DFT results

spinel zinc indate [Fd-3m] | PET-OMat-S (machine-learned potential) | volume per atom: 13.2 Å3/atom
Mg5ZnO6 [C2/m], uniaxially strained by -2.4% along [100] | DFT-LDA | volume per atom: 9.1 Å3/atom
Ge4SSe2Te [Pm], uniaxially strained by +1% along [100] | rev-vdW-DF2 | volume per atom: 24.4 Å3/atom
InAl3P2As2 [Pmm2], -0.8% uniaxial strain along [100] | r2SCAN meta-GGA | volume per atom: 22.8 Å3/atom
BaSrZr2O6 [P4/mmm], uniaxially strained by -0.8% along [100] | DFT (PBEsol) | volume per atom: 14.3 Å3/atom
ZrCdH3 [Cmcm] | DFT (PBEsol) | volume per atom: 11.1 Å3/atom
molybdenum phosphide (MoP) [P-6m2] | PET-OMAD-S (machine-learned potential) | volume per atom: 14.1 Å3/atom [measured: volume 14.35 Å³/atom (diffraction)]
PtNiGeSi [Pmn21], uniaxially strained by +0.8% along [001] | CHGNet 0.3.0 (machine-learned potential) | volume per atom: 14.6 Å3/atom
Ti4CP [I-4m2] | DFT (PBEsol) | volume per atom: 15.3 Å3/atom
Ga5Al3Te8 [P3m1] | PET-OMat-S+D3(BJ) (machine-learned potential) | volume per atom: 30.0 Å3/atom
MgBrI [P3m1], uniaxially strained by +0.8% along [11-20] | PBE+D3(BJ) | volume per atom: 30.0 Å3/atom
Mg2Co3Ni3C2 [P-4m2], +1.5% (001) biaxial strain | MACE-MPA-0 (machine-learned potential) | volume per atom: 11.1 Å3/atom
Zn2SSe [R-3m] | PET-MAD-S 1.6 (machine-learned potential) | volume per atom: 17.4 Å3/atom
YNbO4 [P-4m2], at 3 GPa | SevenNet-l3i5 (machine-learned potential) | volume per atom: 11.5 Å3/atom [measured: YNbO4 (C2/c) at ambient pressure: volume 12.22 Å³/atom (diffraction)]
RuNiGaAl [P4mm], -1% biaxial strain in the (001) plane | DFT (PBEsol) | volume per atom: 12.5 Å3/atom
hexagonal zinc selenide | CHGNet 0.3.0 (machine-learned potential) | volume per atom: 23.7 Å3/atom [measured: volume 22.39 Å³/atom (diffraction)]